Compound & Symmetry & Functional & Result & measured \\
\hline
MoF4 & P1 & r²SCAN+U+rVV10 & modulus of rigidity 20.6 GPa; E-modulus 53.5 GPa; Poisson's coefficient ν 0.30; mass density 4.63 g/cm^3; bulk modulus under hydrostatic loading 32.2 GPa; universal anisotropy 46 & - \\
Li3Ge3P7 & P21/m & DFT-r2SCAN & average Li Bader charge 0.88 e; average Ge Bader charge 0.74 e; average P Bader charge -0.70 e & - \\
orthorhombic Mg₂Pd₂Sn & Immm, no. 71 & DFT-HSE06 & calculated E_gap 0.0 eV & - \\
tetragonal ordered Sr₀.₇₅Ca₀.₂₅Zn & P4/mmm, no. 123 & DFT-r2SCAN & modulus of rigidity 19.4 GPa; E-modulus 47.7 GPa; Poisson's coefficient ν 0.23; mass density 4.18 g/cm^3; bulk modulus under hydrostatic loading 29.6 GPa; universal anisotropy 0.20 & - \\
NaBa2TcN4 & Pmmn & DFT-r2SCAN & formation enthalpy -0.8 eV/atom & - \\
2H-BaMnO3 & P63/mmc & r²SCAN+U shifted to the HSE06 gap & zero-frequency electronic refractive index 2.16; electronic contribution to the dielectric constant 4.68; refractive index at 589 nm 2.24; Δn(λ → ∞) 0.232; refractive-index anisotropy at 589 nm 0.276; V-number 20 & - \\
monoclinic Ti₄CSb & C2/c, no. 15 & DFT-r2SCAN & product of resistivity and electron mean free path along the least favourable axis 31.4 ×10⁻¹⁶ Ω m² & - \\
rhombohedral CaZr₄Se₈ & R3̄m, no. 166 & r²SCAN+rVV10 & product of resistivity and electron mean free path along the least favourable axis 125 ×10⁻¹⁶ Ω m² & - \\
cubic AgGa₃ & Pm3̄m, no. 221 & DFT-r2SCAN & ε″ (interband, 3 eV) 7.0; ε″ (interband, 5 eV) 2.4 & - \\
β-ReCl4 & P2/c & r²SCAN+rVV10 shifted to the HSE06 gap & zero-frequency electronic refractive index 2.28; electronic contribution to the dielectric constant 5.20; refractive index at 589 nm 2.50; Δn(λ → ∞) 0.341; refractive-index anisotropy at 589 nm 0.517; direct absorption onset at α = 1 μm⁻¹ 2.42 eV & - \\
monoclinic Ag₃Sb₃O₆(PO₄)₂ & P2₁/c, no. 14 & DFT-r2SCAN & electron effective mass for density of states calculations 0.36 m_e; electron effective density of states (Nc) at 300 K 5.4e+18 per cm³; energy of the next conduction band above the lowest one 1.38 eV; effective mass (holes) 13 m_e; hole density-of-states effective mass 12 m_e; N_v at 300 K 1.1e+21 per cm³ & - \\
tetragonal SrRh₄Ge₆ & I4̄2m, no. 121 & DFT-r2SCAN & ε″ (interband, 0.5 eV) 29; ε″ (interband, 0.75 eV) 15; ε″ (interband, 1 eV) 15; ε″ (interband, 1.25 eV) 11; ε″ (interband, 1.5 eV) 11; ε″ (interband, 2 eV) 20 & - \\
tetragonal Ti₂Pt₂In & P4₂/mnm, no. 136 & DFT-r2SCAN & formation enthalpy -0.9 eV/atom & - \\
TiRhIr & P63/mmc & DFT-r2SCAN & ε″ (interband, 0.5 eV) 52; ε″ (interband, 0.75 eV) 36; ε″ (interband, 1 eV) 17; ε″ (interband, 1.25 eV) 15; ε″ (interband, 1.5 eV) 22; ε″ (interband, 2 eV) 39 & - \\
MgHg2Te3 & Cmc21 & r²SCAN+rVV10 & m*_h,b 0.72 m_e; hole effective mass along a 0.76 m_e; hole mass parallel to the c-axis 1.2 m_e & - \\
orthorhombic KAc₂UO₆ & Pnnm, no. 58 & r²SCAN+U & m(U) 0.88 μB & - \\
AgGaAl & C2/m & DFT-r2SCAN & product of resistivity and electron mean free path along the least favourable axis 15.2 ×10⁻¹⁶ Ω m² & - \\
Nb2Cr3Fe & R-3m & DFT-r2SCAN & stiffness coefficient c11 318 GPa; stiffness coefficient c12 183 GPa; stiffness coefficient c13 148 GPa; stiffness coefficient c33 352 GPa; stiffness coefficient c44 81.3 GPa; stiffness coefficient c14 4.2 GPa & - \\
triclinic C₁₁H₈ClN₅O₇ & P1̄, no. 2 & r²SCAN+rVV10 & m_h* (4° from a) 1.7 m_e; hole mass m_h at 6° off the b-axis 8.7 m_e & - \\
rhombohedral Nb₃Fe₈Cu & R3m, no. 160 & DFT-r2SCAN & Nb 4d contribution to N(E_F) in states per eV per Nb atom 1.18; Fe 3d contribution to N(E_F) in states per eV per Fe atom 0.61; Cu 3d contribution to N(E_F) in states per eV per Cu atom 0.14 & - \\
trigonal V₂Mo₆Cr & P3̄m1, no. 164 & DFT-r2SCAN & CIELAB lightness L* 82; color coordinate a* 0.00; b* 3; colour coordinate C* (CIELAB) 3 & - \\
MgB4O7 & Cmcm & DFT-r2SCAN & V/N 8 Å³/atom & - \\
orthorhombic Eu(OH)At & Pnma, no. 62 & DFT-r2SCAN & saturation magnetic polarisation J_s 0.89 T & - \\
tetragonal Fe₅Ni₄ & I4/mmm, no. 139 & DFT-r2SCAN & mean imaginary dielectric constant ε₂ due to interband transitions at wavelengths of 800 to 2500 nm 29 & - \\
monoclinic CuZn₂IrO₆ & P2₁/c, no. 14 & r²SCAN+U & V/N 11 Å³/atom & - \\
tetragonal SrCd₄O₅ & I4/m, no. 87 & DFT-HSE06 & calculated E_gap 1.6 eV & - \\
BaUTeO6 & P-31c & DFT-r2SCAN & formation enthalpy -2.5 eV/atom & - \\
tetragonal BaFeIrP₂ & I4̄m2, no. 119 & DFT-r2SCAN & V/N 20 Å³/atom & - \\
cubic Ba₂HfTcO₆ & Fm3̄m, no. 225 & DFT-r2SCAN & net spin moment 0.0 μB/atom & - \\
MnWO4 & Cmcm & r²SCAN+U & V/N 14 Å³/atom & MnWO4 (P2/c): volume = 11.58 Å³/atom (diffraction) \\
Al2VBr8 & C2/c & r²SCAN+U+rVV10 & electron effective mass m* 11.00 m_e & - \\
Ba12Au6Sb & Im-3 & DFT-r2SCAN & electric field gradient V_zz at Ba 4.02 ×10²¹ V/m²; asymmetry parameter η of the Ba EFG tensor 0.48; size of the Ba NMR quadrupolar coupling C_Q 22.9 MHz; highest ν_NQR(Ba) 11.9 MHz; electric field gradient V_zz at Sb 0.00 ×10²¹ V/m² & - \\